Within HSE, CaCdS2 (P3m1) is found to have a theoretical band gap of 2.61 eV.
Within HSE, MoFe2Si5 (P-4n2) is found to have a theoretical band gap of 0.77 eV.
NbFeSb (F-43m) was studied in r²SCAN, where its theoretical band gap equals 0.74 eV. As measured, it has a band gap of 0.51 eV (at an unstated temperature, from high-temperature transport measurements).
SrAlNbO5 (C2/c) was studied in r²SCAN, where its theoretical band gap equals 3.70 eV.
Sr3Se8 (P21/c) was studied in r2SCAN+rVV10, where its theoretical band gap equals 0.99 eV.
Within r2SCAN+D4, CdZrTe2I2 (P-3m1) (remark: without spin-orbit coupling) is found to have a theoretical band gap of 0.20 eV.
Within r²SCAN, InAl2F9 (P321) is found to have a theoretical band gap of 6.34 eV.
B2 CoGa was studied in r²SCAN, where its theoretical band gap equals 0.00 eV.
Within HSE, AcPaO4 (I41/amd) is found to have a theoretical band gap of 4.24 eV.
Ag3VS4 (P-43m) was studied in HSE, where its theoretical band gap equals 1.76 eV.
W2CuAl4Si (Pmm2) was studied in r²SCAN, where its theoretical band gap equals 0.00 eV.
Within r²SCAN, TlInGaPb3 (P4/nmm) is found to have a theoretical band gap of 0.00 eV.
Within HSEsol, Cs2Te2S (Pnma) is found to have a theoretical band gap of 1.80 eV.
Within r2SCAN+rVV10, MgGaSbSe (Pmm2) is found to have a theoretical band gap of 0.85 eV.
Ge2SbTe2 (R3m) was studied in HSE, where its theoretical band gap equals 0.36 eV.
TlBr3 (Cccm) was studied in HSE, where its theoretical band gap equals 2.47 eV.